When rock-salt RbBr ((110)-plane biaxial strain: +3%, cell clamped out of plane) is calculated with PBE0@PBE, the computed smallest direct gap is 5.899 eV. Experimentally, unstrained RbBr (rocksalt, Fm-3m) has a band gap of 7.4 eV. When 14H-SiC (under biaxial strain of +2% in the (0001) plane) is calculated with GFN1-xTB (tight binding), the computed smallest direct gap is 2.881 eV. As measured, unstrained SiC (cubic, F-43m) has a smallest direct gap of 6.0 eV (300 K). We ran GGA-PBE on CdS (space group P63mc) (-0.75% uniaxial strain along [0001]) and found that its computed smallest direct gap is 1.180 eV. Experimentally, unstrained CdS (zincblende, F-43m) has a band gap of 2.4 eV (300 K, direct). When AlNbO$_{4}$ (space group Cmmm, orthorhombic) (under biaxial strain of +0.8% in the (010) plane) is calculated with HSE06@PBE, the computed smallest direct gap is 3.408 eV. When Al$_{3}$BN$_{4}$ (space group P-43m, cubic) (under biaxial strain of +1.2% in the (001) plane) is calculated with GW (G0W0 from PBEsol), the computed smallest direct gap is 4.534 eV. We ran B3LYP on GeHfO$_{3}$ (space group Pm-3m, cubic) (same cell size and shape as GeTiO$_{3}$) and found that its computed smallest direct gap is 3.396 eV. We ran PBE0@PBE on Ge$_{3}$Si$_{3}$N$_{8}$ (space group P31c, trigonal) (under biaxial strain of +2% in the (0001) plane) and found that its computed smallest direct gap is 5.429 eV. When MgZn4O5 (space group Cm) (+1% biaxial strain in the (100) plane) is calculated with HSE06@PBE, the computed smallest direct gap is 2.859 eV. As measured, Zn0.8Mg0.2O (alloy, Fm-3m) has a smallest direct gap of 4.73 eV (film, abstract says band gap). When InY$_{2}$AlN$_{4}$ (space group P-4m2, tetragonal) is calculated with GGA-PBE, the computed smallest direct gap is 0.843 eV. When Ga3P2N (space group Cc) (-0.8% uniaxial strain along [010]) is calculated with HSE06@PBE, the computed smallest direct gap is 1.756 eV. When Mg$_{5}$S$_{3}$SeTe (space group R3m, rhombohedral) is calculated with GGA-PBEsol, the computed smallest direct gap is 1.113 eV. We ran HSE06@PBE on HfWO$_{5}$ (space group Pmn2$_{1}$, orthorhombic) (under biaxial strain of +2% in the (010) plane) and found that its computed smallest direct gap is 2.561 eV. When MoSeTe (space group P-6m2) (+1.5% biaxial strain in the (0001) plane, other dimensions held) is calculated with HSE, the computed smallest direct gap is 0.883 eV. We ran r²SCAN on ScBiAl$_{2}$O$_{6}$ (space group P4/mmm, tetragonal) and found that its computed smallest direct gap is 3.098 eV. We ran GGA-PBEsol on tetragonal SrWO$_{4}$ (under biaxial strain of -1.5% in the (001) plane) and found that its computed smallest direct gap is 4.371 eV. When CdZn3S2Te2 (space group Cmm2) (+1.5% uniaxial strain along [001], other dimensions held) is calculated with PBE0@PBE, the computed smallest direct gap is 2.157 eV.